Formula, Symmetry, System, Theory, Remark, Result, expt.
Lu2SrBaSe6, Cm, -, r²SCAN+D3(BJ), doubtful: it includes the strain energy of another functional's geometry, heat of formation -1.92 eV/atom, -
InPt5Si, P4/mmm, -, HSE06, -, calculated energy gap 0.00 eV, -
Zn2Ga2Sn2BiSb5, C2, -, r²SCAN+SOC, -, volume per atom 31.3 Å^3/atom, -
K2HfCl4Br2, I4/m, on the lattice of Rb2HfCl4Br2, AM05, -, calculated direct band gap 3.776 eV, -
chalcopyrite AgGaS2, I-42d, -1.5% biaxial strain in the (110) plane, GGA-PBEsol, -, volume per atom 20.6 Å^3/atom, unstrained AgGaS2 (I-42d): volume 21.15 Å³/atom (diffraction)
TaTi2Sb, P4/mmm, -, GGA-PBEsol, -, lowest optical phonon frequency at Γ (imaginary shown as negative) 125.7 cm-1; phonon-limited in-plane resistivity ρ_ab at 300 K 25.54 μΩ·cm; phonon-limited resistivity along the c axis at 300 K 18.51 μΩ·cm; electron-phonon coupling constant λ 0.271; mean free path of electrons at 300 K 6.321 nm, -
Cu2PtMn, I4/mmm, +3% uniaxial strain along [110], GGA-PBEsol, -, "density of states within about 0.2 eV of the Fermi energy 0.413 states/eV per atom; average Fermi velocity 5.855 10⁵ m/s; spin polarization near the Fermi level -15.36 %; highest spin magnetic moment among all atomic sites 3.681 μ_B; E_strain 6.036 meV atom⁻¹; uniaxial stress (+ tensile, − compressive) 4.821 GPa", -
AlSb2O4Br, P4/mmm, -, LDA, -, heat of formation -1.87 eV/atom, -